Calculated properties

## SnOS in P4̄m2
PET-OMAD-S+D3(BJ) (machine-learned potential) results
cell volume per atom: 18 Å³ per atom

## anti-CdI2-type Ti₂O, at 6 GPa
DFT (PBEsol) results
cell volume per atom: 12 Å³ per atom

## paraelectric LiNbO3 in R-3c
DFT (PBEsol) results
cell volume per atom: 11 Å³ per atom
observed: volume = 10.29 Å³/atom (diffraction)

## α-quartz SiO₂ in P3₂21, -1% biaxial strain in the (0001) plane
PET-OMAD-S (machine-learned potential) results
cell volume per atom: 13 Å³ per atom
observed: unstrained SiO2 (P3221): volume = 12.56 Å³/atom (diffraction)

## ZnHgSTe in P3m1
Stillinger-Weber (force field) results
cell volume per atom: 27 Å³ per atom

## Hf₂CSi in Pmc2₁
DFT (PBEsol) results
cell volume per atom: 14 Å³ per atom

## In2AlGaO6 in R3, at 3 GPa
DFT (PBEsol) results
cell volume per atom: 10 Å³ per atom

## CdTiO₂S in P4/mmm
DFT (PBEsol) results
cell volume per atom: 14 Å³ per atom

## B1 InN
SCAN results
cell volume per atom: 13 Å³ per atom
observed: InN (P63mc): volume = 15.39 Å³/atom (diffraction)

## PtCo₃SiS₂ in R3̄m
DFT (PBEsol) results
cell volume per atom: 13 Å³ per atom

## TaNbN₂ in Pc
MACE-MPA-0 (machine-learned potential) results
cell volume per atom: 11 Å³ per atom

## RbCdF₃ in Pm3̄m
DFT (PBE) results
cell volume per atom: 18 Å³ per atom